With rev-vdW-DF2, we obtain for GeSe2 [P42/nmc] a volume per atom of 25.6 Å^3/atom.
With r2SCAN+D3(BJ)-ATM, we obtain for monoclinic Ba2Sr2Hg3Ga [Pm, #6] (m/n superlattice, m = 2, n = 2) a volume per atom of 33.8 Å^3/atom.
With r2SCAN+D3(BJ), we obtain for orthorhombic TiCl2I2 [Cmmm, #65] a volume per atom of 29.8 Å^3/atom.
With DFT-r2SCAN, we obtain for BaCaSi4 [P6/mmm] (1 + 1 superlattice) a volume per atom of 22.6 Å^3/atom.
Calculations on trigonal ordered Hf0.5Zr0.5SeTe [P3m1, #156] (m/n superlattice, m = 1, n = 1) with rev-vdW-DF2 yield a volume per atom of 27.6 Å^3/atom.
With SCAN, we obtain for Hg3ZnSe2Te2 [P3m1] a volume per atom of 30.1 Å^3/atom.
With DFT-PBEsol, we obtain for trigonal ordered YIn0.5Ga0.5CO [P3m1, #156] (m/n superlattice, m = 2, n = 2) a volume per atom of 14.4 Å^3/atom.
With DFT (LDA), we obtain for orthorhombic VPdPt [Pmmm, #47] (m/n superlattice, m = 1, n = 1) a volume per atom of 13.7 Å^3/atom.
With DFT-PBEsol, we obtain for monoclinic Hg2BiSbAs2 [Pc, #7] (m/n superlattice, m = 2, n = 2) a volume per atom of 26.9 Å^3/atom.
With DFT-HSE06, we obtain for Nb2CoIrSi2 [P-4m2] (1 + 1 superlattice) a volume per atom of 15.7 Å^3/atom.
With PET-OMat-S (machine-learned potential), we obtain for rhombohedral Li4ReWS6 [R32, #155] (m/n superlattice, m = 2, n = 2) a volume per atom of 15.1 Å^3/atom.
Calculations on rhombohedral Sc4AuCuAgCd [R-3m, #166] (m/n superlattice, m = 2, n = 2) with DFT-r2SCAN yield a volume per atom of 19.5 Å^3/atom.
With DFT-PBEsol, we obtain for tetragonal MgZr2In [P4/mmm, #123] a volume per atom of 21.1 Å^3/atom.
Calculations on rutile-type CuF2 [P42/mnm, #136] with PET-OMat-S (machine-learned potential) yield a volume per atom of 11.6 Å^3/atom. Measurements on CuF2 (P21/c) find a volume of 11.45 Å³/atom (diffraction).
With rigid-ion Morse (force field), we obtain for orthorhombic ordered MgSi0.5Ge0.5O3 [Amm2, #38] (m/n superlattice, m = 2, n = 2) a volume per atom of 9.0 Å^3/atom.
Calculations on rhombohedral Hf2Zr3Rh [R-3m, #166] with SevenNet-0 (machine-learned potential) yield a volume per atom of 21.5 Å^3/atom.
Calculations on monoclinic IrRuO4 [P21/c, #14] (m/n superlattice, m = 1, n = 1) with SevenNet-l3i5 (machine-learned potential) yield a volume per atom of 9.9 Å^3/atom.
Calculations on hexagonal TaN [P63/mmc, #194] with PET-OMat-S (machine-learned potential) yield a volume per atom of 10.7 Å^3/atom. As measured, it has a volume of 9.89 Å³/atom (diffraction).
With DFT-HSE06, we obtain for Ga2TeSSe [Cc] a volume per atom of 29.3 Å^3/atom.
Calculations on MoRh [P4/mmm] with SevenNet-l3i5 (machine-learned potential) yield a volume per atom of 15.0 Å^3/atom.
Calculations on cubic Ba2FeRuO6 [Fm-3m, #225] with PET-OMat-S (machine-learned potential) yield a volume per atom of 13.3 Å^3/atom.
With PET-OMat-S (machine-learned potential), we obtain for cubic Ti6NiPt [Pm-3, #200] (m/n superlattice, m = 1, n = 1) a volume per atom of 15.6 Å^3/atom.
With DFT-PBEsol, we obtain for monoclinic LaLuV2O8 [P2/c, #13] (m/n superlattice, m = 2, n = 2) a volume per atom of 13.8 Å^3/atom.
With DFT-r2SCAN, we obtain for Sr2Fe2As2N [C2/m] a volume per atom of 18.3 Å^3/atom.